| Compound | Space group | experiment | Functional | Result |
|---|---|---|---|---|
| matlockite-type bismuth oxybromide | - | a = 3.915, c = 8.076 Å (tetragonal) | vdW-DF3-opt2 | cell length a 3.941 angstrom; c 8.127 angstrom |
| Al$_{20}$LaV$_{2}$ | Fd-3m | a = 14.623 Å (293 K, diffraction) | hybrid DFT (HSE06) | cell length a 14.514 angstrom |